DFT results

At the LDA level, a sheet of SnGeSb4Te8 (P2/m) (1 layer) shows a calculated smallest direct gap of 0.807 eV. According to rev-vdW-DF2, the (110) surface plane of cubic HfCoSi (F-43m) (film thickness 10.2 Å) has a net magnetic moment μ of 0.00 μB per atom. At the PBE level, the (11-20) surface plane of rhombohedral germanium carbide (R-3m) (film thickness 9.8 Å) shows an E_surf of 1.30 J m-2. According to HSE06@PBE, monoclinic SrAg4PbO4 (C2) has a calculated largest gap near EF of 2.952 eV and a calculated HOMO-LUMO gap of 2.952 eV. According to PBE, trigonal Ga2CO (P3m1) has a DOS within ~0.2 eV of EF of 0.130 states/eV per atom, an arithmetic mean of the Voigt and Reuss shear moduli of 57.94 GPa, an E_VRH of 151.2 GPa, an elastic stiffness coefficient c11 of 222.9 GPa, an elastic stiffness coefficient c12 of 127.9 GPa and an elastic stiffness coefficient c13 of 68.34 GPa. At the PBE+D3(BJ) level, an In(Sn) center in monoclinic SnPtTe4 (P2/m) (1 in every 4 substituted) shows a cell parameter a of 5.354 Å, a b-axis lattice constant of 4.143 Å, a cell length c of 7.281 Å, an average distance from the impurity site to the 6 nearest atoms of 2.966 Å and a volume change per atom of -0.295 %. According to SevenNet-l3i5 (machine-learned potential), Hf4GeSiN8 (C2/m) has an arithmetic mean of the Voigt and Reuss shear moduli of 71.05 GPa, an E_VRH of 190.6 GPa, a highest Γ-point phonon frequency of the simulation cell of 780.6 cm⁻¹, a ν_VRH of 0.341, a longitudinal sound velocity vl (polycrystalline) of 5.678 km s⁻¹ and a polycrystalline shear wave velocity of 2.787 km s⁻¹. At the SCAN level, a sheet of BiSbSeTe2 shows an electron affinity of 4.53 eV. At the PBE level, a neutral O(i) center in orthorhombic ordered Ta0.5Nb0.5WSe4 (Pmm2) (24-atom supercell, elemental reference states) (remark: doubtful: it includes the strain energy of another functional's geometry) shows a defect formation enthalpy ΔHf of -0.84 eV. According to r2SCAN, the (11-20) surface plane of trigonal CoNiAs2 (P-3m1) (film thickness 7.2 Å) has an E_surf of 1.16 J m-2. According to SevenNet-l3i5 (machine-learned potential), monoclinic Zr4Nb2CN5 (P2/m) (two dopants in close proximity) has a defect–defect interaction energy (negative if attractive) of 0.056 eV. At the WC level, the (110) surface plane of cubic gold (Im-3m) (film thickness 4.6 Å) shows a DOS within ~0.2 eV of EF of 0.316 states/eV per atom. At the PBE level, the (11-20) surface of GaAlP2 (R3m) (5.8 Å film) (remark: doubtful: it includes the strain energy of another functional's geometry) shows an E_surf of 0.90 J m-2. At the PBE level, monoclinic barium disulfide (C2/c) shows a cell parameter a of 9.318 Å, a b-axis lattice constant of 4.805 Å, a cell length c of 9.084 Å, a density of 3.727 g/cm^3, a mean nearest-neighbour distance of 2.469 Å and a lattice parameter β (conventional cell) of 118.0 degrees. As measured, it has a = 9.299, b = 4.736, c = 8.993 Å (diffraction, on the paper's own axes) and a density of 3.84 g/cm³ (YbS2 type, single crystal, X-ray density, X-ray diffraction). According to r2SCAN, trigonal Hf2TiC3 (P-3m1) has a cell parameter a of 3.216 Å and a cell length c of 7.844 Å. At the HSE06 level, the (010) surface plane of monoclinic InAl3AsBi3 (Cm) (film thickness 11.1 Å) shows an electron affinity of 3.96 eV. According to LDA, the (10-10) surface plane of hcp copper (P63/mmc) (film thickness 13.1 Å) has a DOS within ~0.2 eV of EF of 0.350 states/eV per atom. According to r2SCAN, Au substituting for Co in Co (Fm-3m) (1 in 27) (remark: doubtful) has a total magnetization of the cell of 48.08 μ_B. According to PBE, the (100) surface of AlPO4 (I-4) (7.6 Å film) has an electron affinity of 4.60 eV. At the PBEsol level, trigonal NiCuAl3 (P-3m1) shows an elastic stiffness coefficient c33 of 294.1 GPa, an elastic stiffness coefficient c44 of 86.93 GPa, a ν_VRH of 0.225, a longitudinal sound velocity vl (polycrystalline) of 7.100 km s⁻¹, a polycrystalline shear wave velocity of 4.229 km s⁻¹ and a θD^el of 578.7 K. According to rev-vdW-DF2, a Bi(Se) center (next to 3 Ta) in trigonal TaWSe2Te2 (P3m1) (doped at 1 in 8, biaxially strained by +2% in the (0001) plane) has a cell parameter a of 3.557 Å, a cell length c of 13.70 Å, an average distance from the impurity site to the 3 nearest atoms of 2.930 Å and a volume change per atom of 1.873 %. According to MACE-MPA-0 (machine-learned potential), orthorhombic Ni2CuAl3 (Cmmm) (remark: without LO-TO splitting) has a maximum zone-center phonon frequency (no LO-TO splitting) of 328 cm⁻¹. At the PET-OMat-S (machine-learned potential) level, Ge2Sb2Te5 (Cm) shows an atomic volume of 32.3 Å³ per atom. According to r2SCAN, monoclinic Ta2Nb4CN2 (C2) has a heat of formation of -0.94 eV/atom.